Computed values

When Fe2Ba3TeO9 (P6_3mc, No. 186) is calculated with r²SCAN+U, the largest altermagnetic splitting is 0.06 eV and the lead of the best altermagnetic order over the best other is 0.1 meV per magnetic atom.
We ran the Bethe-Salpeter equation (on r²SCAN's bands) on Lu2NbO6H (Pc, No. 7) and found that its binding energy of the lowest singlet exciton by the Bethe-Salpeter equation is 1.155 eV, its separation of the lowest singlet from the first that isn't dark is 207 meV and its height of the lowest singlet exciton above the lowest triplet is 151.7 meV.
When HgBiOS (C2/m, No. 12) is calculated with HSE06, the theoretical band gap is 2.38 eV.
We ran r²SCAN+U+rVV10 on CaFeO2 (P-421m) and found that its magnetic moment is 0.00 μB/atom.
We ran r2SCAN on Heusler GaCu2Sc and found that its volume is 14.4 Å³/atom. In experiments on GaCu2Sc (Fm-3m), the volume is 14.59 Å³/atom (diffraction).
We ran HSE06 on NbLaBa2O6 (P2_1/c, No. 14) and found that its magnetic moment is 0.00 μB/atom.
When MnO (Pbca, No. 61) is calculated with PBE+U, the density is 4.03 g/cm³. When MnO (Fm-3m) is measured, the density is 5.43 g/cm³ (293 K).
When Ho2S3 (R-3, No. 148) is calculated with r2SCAN, the formation energy is -2.38 eV/atom.